Computed values

PBE predicts that TiSi2O6 (space group C222) (+2.4% biaxial strain in the (100) plane, other dimensions held) has a mean electron effective mass of 2.56 electron masses.

PBEsol predicts that ordered ScIn0.5Ga0.5O3 (space group R3) has a formation energy of -2.67 eV per atom.

PBE+D3(BJ) gives AlB2N3 (space group P-6m2) a lattice constant a of 2.702 Å, a lattice constant c of 20.29 Å, a density of 2.347 g/cm³ and a mean distance to the nearest neighbour of 1.592 Å.

GW (G0W0 from PBE) predicts that BrCl2CsPb (space group P4/mmm) (-1% [100] uniaxial strain) has a calculated band gap of 2.64 eV. When unstrained BrCl2CsPb (alloy, Pnma) is measured, the band gap is 2.88 eV.

PET-OMAD-S (machine-learned potential) gives ordered Ge0.7Si0.3 (space group R3m) a bulk modulus of 71 GPa.

r2SCAN+rVV10 gives boron phosphide (space group Fmm2) (remark: without LO-TO splitting) a highest zone-center phonon frequency of 981 cm⁻¹. Experimentally, BP (zinc blende, F-43m) has a highest zone-centre phonon of 794 cm⁻¹ (300 K, Raman scattering).

PW91 predicts that ordered PtGe0.25Si0.75 (space group Pm) has a formation energy of -0.56 eV per atom.

PBEsol predicts that Hg2GaBC2 (space group P-6m2) has a density of states within about 0.2 eV of the Fermi level of 0.427 states/eV per atom.